First-principles data

| Formula | Symmetry | Case | Functional | Remark | Theoretical band gap [eV] | experiment |
|---|---|---|---|---|---|---|
| jadeite (NaAlSi2O6) | C2/c | -0.75% isotropic strain within the (001) plane | HSE06@PBE | - | 7.6 | - |
| Ti2CSi | R-3m | - | RPBE | - | 0.0 | - |
| ZnTe | F-43m | +1.5% isotropic strain within the (110) plane | GW (G₀W₀@PBE) | - | 2.0 | unstrained ZnTe (F-43m): band gap = 2.26 eV |
| InGaNSb | P3m1 | - | HSE06 | - | 0.0 | - |
| ordered PbGe2.5Si2.5 | P3m1 | - | r2SCAN | - | 0.0 | - |
| ordered Mg0.5Zn0.5Se | P3m1 | - | PBE | - | 1.7 | - |
| Pb4Zr2Sb2O13 | Imm2 | - | HSE06@PBE | - | 2.5 | - |
| TaWMo2Se8 | P3m1 | -2% isotropic strain within the (0001) plane | PBE+D3(BJ) | - | 0.0 | - |
| YTaO4 | P-4m2 | - | r2SCAN | - | 2.9 | YTaO4 (phase not stated): optical gap = 5.0 eV (luminescence excitation spectrum) |
| CdSn3O4 | - | sheet, -2% uniaxial strain in its plane, at right angles to a shortest lattice vector | HSE06@PBE | - | 2.5 | - |
| wurtzite GaN | P63mc | - | PBEsol | - | 1.7 | band gap = 3.45 eV (hexagonal) |
| ScSbTe3 | - | nanosheet | HSE06 | doubtful: the k-points may have missed a band edge, or a crossing of bands | 1.6 | - |
| NbSe2 | - | sheet, +1% biaxial strain in its plane | GFN1-xTB (tight binding) | - | 0.0 | - |
| GeO2 | Fddd | - | HSE06@PBE | - | 5.2 | GeO2 (rutile, P42/mnm): band gap = 4.6 eV |
| RuRh | R-3m | - | PW91 | - | 0.0 | - |
| HfTi4Se10 | P-3m1 | - | PBE | - | 0.0 | - |
| AgAlO2 | R3m | at 1.5 GPa | PBE | - | 1.1 | AgAlO2 (orthorhombic β, Pna21) at ambient pressure: band gap = 2.95 eV |
| BiSb3S3Te3 | - | nanosheet, under an in-plane biaxial strain of +6% | HSE06 | - | 0.8 | - |
| SiGe | P21/m | - | B3LYP | - | 1.7 | Si0.5Ge0.5 (alloy, amorphous): optical gap = 1.45 eV (film, hydrogenated a-Si,Ge:H, about 50 at.% Ge, glow discharge, Tauc plot) |
| Mo2Re | Fmmm | - | LDA (VWN) | - | 0.0 | Mo2Re (phase not stated): band gap = 0 eV (a metal, no gap) |
| cubic SrHfO3 | Pm-3m | - | PBE0@PBE | - | 6.2 | band gap = 6.1 eV (cubic perovskite) |
| In2GaP3 | Imm2 | - | PBE+D3 | - | 0.7 | - |
| CsCl-type GdCd | - | with the lattice vectors of TmCd | PBEsol | - | 0.0 | - |
| ordered Ba0.5Sr0.5HfO3 | P4/mmm | - | HSE06 | - | 5.2 | - |